Simulation summary

Calculations on jadarite NaLiHSiB3O8 with r²SCAN0 yield a shear modulus (isotropic average) of 39.2 GPa, an E_iso of 96.3 GPa, an aggregate Poisson's ratio of 0.228, a C11 of 129 GPa, a C12 of 27.7 GPa and a C13 of 10.0 GPa.

With optB88-vdW, we obtain for rock-salt KCl (space group Fm-3m) an a-axis lattice constant of 6.248 Å. Experiment gives it a = 6.293 Å (sylvite, rock salt, 298 K, X-ray diffraction).

Calculations on YAB (yttrium aluminium borate) with r2SCAN yield a C33 of 277 GPa, a C44 of 76.4 GPa and a C66 of 104 GPa. Experimentally, it has a C33 of 270.9 GPa (295 K, ultrasonic pulse-echo) and a C44 of 74.9 GPa (295 K, ultrasonic pulse-echo).

With PBE, we obtain for half-Heusler ZrNiSn (space group F-43m) a theoretical Eg of 0.50 eV. Experimentally, it has a band gap of 0.45 eV (half-Heusler, single crystal, optical reflectivity with Kramers-Kronig analysis).

Calculations on MgCu2-type CaAl2 with r²SCAN+D4 yield a C33 of 126 GPa, a C44 of 45.9 GPa and a C66 of 45.9 GPa.

With HSEsol, we obtain for neodymium aluminum oxide perovskite (space group No. 167) a static k value of 22.2. In experiments on it, the static permittivity is 22 (powder, microwave permittivity).

Calculations on PbCl2-type barium dibromide (after r2SCAN+rVV10 structural relaxation) with HISS yield a theoretical Eg of 5.80 eV.

Calculations on olivine-type lithium magnesium orthophosphate with RPBE yield a volume per atom of 10.8 A^3/atom. When it is measured, the volume is 10.05 Å³/atom (diffraction).

Calculations on SiI4 (silicon(IV) iodide) (space group No. 205) with optB88-vdW yield an enthalpy of formation of -0.32 eV per atom. In experiments on SiI4 (Pa-3), the formation enthalpy is -189.5 kJ/mol (298 K).

Calculations on Fe2 Mn1 Si1 (space group No. 225) with revPBE+D3 yield an enthalpy of formation of -0.47 eV per atom.

Calculations on ZnAs (space group Pbca) with rev-vdW-DF2 yield an enthalpy of formation of -0.13 eV per atom.

With r2SCAN, we obtain for Fe2B2O5 (iron(II) pyroborate) (space group No. 2) a volume per atom of 10.0 A^3/atom.